{"compound": "CdZn2SSe2", "space_group": "P3m1", "system": "(11-20) facet, film thickness 8.1 Å", "method": "PBEsol", "calculated E_gap [eV]": 1.79}
{"compound": "Pd", "space_group": "Fm-3m", "system": "(110) surface, 4.2 Å film", "method": "PBE", "calculated E_gap [eV]": 0.00, "experimental value": "bulk Pd (Fm-3m): band gap 0 eV (a metal, no gap)"}
{"compound": "ordered Sn1.5Ge1.5H", "system": "two-dimensional structure, H → Br in the outermost H layer", "method": "LDA", "calculated E_gap [eV]": 0.00}
{"compound": "GeSc2Te4", "space_group": "I-4m2", "system": "(100) surface, 8.9 Å film", "method": "HSE03", "calculated E_gap [eV]": 0.99}
{"compound": "gallium niobate", "space_group": "C2/m", "system": "(001) facet, film thickness 6.3 Å", "method": "HSE06@PBE", "calculated E_gap [eV]": 5.55}
{"compound": "ordered Mg0.5Zn0.5S0.5Se0.5", "space_group": "R3m", "method": "r2SCAN", "calculated E_gap [eV]": 2.21}
{"compound": "SrPbZrHfO6", "space_group": "I-4", "method": "HSE06@PBE", "calculated E_gap [eV]": 4.76}
{"compound": "Bi3SbSeTe5", "space_group": "Pm", "method": "HSE06@PBE", "calculated E_gap [eV]": 0.52}
{"compound": "ordered Ga0.25Al0.75", "space_group": "C2/m", "method": "PBE", "calculated E_gap [eV]": 0.00}
{"compound": "bismuth disulfide", "space_group": "C2/m", "system": "(001) facet, film thickness 4.4 Å", "method": "PBE0@PBE", "calculated E_gap [eV]": 2.94, "experimental value": "bulk BiS2 (C2/m): optical gap 1.1 eV (at an unstated temperature, by UV-Vis-NIR spectroscopy)"}
{"compound": "FeNiB2", "space_group": "P21/m", "system": "(010) facet, film thickness 9.0 Å", "method": "WC", "remark": "doubtful", "calculated E_gap [eV]": 0.00}
{"compound": "CrMn3Te4", "space_group": "P-3m1", "system": "(10-10) facet, film thickness 10.7 Å", "method": "PBEsol", "remark": "not the ground state", "calculated E_gap [eV]": 0.00}
{"compound": "alpha-quartz silica", "system": "(0001) facet, film thickness 9.2 Å", "method": "HSE06@PBE", "calculated E_gap [eV]": 5.50, "experimental value": "bulk SiO2 (quartz, P3121): band gap 9.0 eV (approximate)"}
{"compound": "ordered SnSe0.75S1.25", "space_group": "Cm", "method": "PBE+D3", "calculated E_gap [eV]": 0.88, "experimental value": "SnSe0.75S1.25 (alloy, P-3m1): optical gap 1.71 eV (300 K, piezoreflectance)"}
{"compound": "Rb2CaSnCl5Br", "space_group": "Amm2", "method": "PBE", "calculated E_gap [eV]": 2.53}
{"compound": "cubic perovskite barium stannate", "method": "LDA", "calculated E_gap [eV]": 1.16, "experimental value": "band gap 3.1 eV (perovskite)"}